Calculated properties

Crystal, Space group, System, Theory, Remark, Calculated band-gap energy [eV], measured
TiNb4C2N3, R-3m, -, PW91, -, 0.00, -
cesium lead triiodide (CsPbI3), #221, on the lattice of CsPbBr3, PBEsol, -, 0.40, -
cubic STO, #221, +1.5% shear strain between [110] and [001], PBEsol, -, 1.77, "unstrained SrTiO3 (perovskite, Pm-3m): band gap = 3.25 eV (ellipsometry)"
ordered In0.75Ga0.25Se0.5S0.5, #156, +3% biaxial strain in the (0001) plane, HSE06@PBE, "doubtful: the step to a band edge, which was taken from another method's bands, may not hold here", 0.00, -
GeSi2C3, P3m1, -, LDA, -, 0.00, -
ordered Ga0.5Al0.5As0.5P0.5, #6, -, GW (G0W0 from PBE), -, 1.77, -
Mg3CdF8, Cmmm, +1.5% uniaxial strain along [100], PBEsol, -, 4.79, -
Mg3CuO4 (magnesium copper oxide), #221, on the lattice of Mg3CdO4, r2SCAN, -, 0.00, -
KLaV2O6, P4/mmm, -, HSE03, -, 0.00, -
ordered Ca0.5Sr0.5ZrO3, #123, -, HSE06@PBE, -, 5.25, -
VSnHfSe6 (vanadium tin hafnium selenide), #156, on the lattice of VSnPtSe6, rev-vdW-DF2, -, 0.00, -
IrCu2Al3 intermetallic, #42, at 1.5 GPa, r2SCAN, -, 0.00, -
γ-indium monoselenide, #160, +3% uniaxial strain along [0001], PBE0@PBE, -, 1.46, "unstrained InSe (rhombohedral, R3m): band gap = 1.32 eV (indirect)"
GaAl4As5, Cm, -, optB88-vdW, -, 1.64, -
ordered AlP0.75As0.25, #38, -, GW (G0W0 from PBE), -, 2.07, -
BaSrRu2O6, Amm2, "+1% biaxial strain in the (010) plane, other dimensions held", LDA, -, 0.00, -